Simulation summary

When YTaO4 (M' monoclinic, P2/c) is measured, the formation enthalpy is -2067 kJ/mol (powder, 298 K, oxide melt solution calorimetry with literature oxide enthalpies).
Q: What does HSE06 give for yttrium tantalate (#125)?
A: The formation energy is -3.38 eV per atom.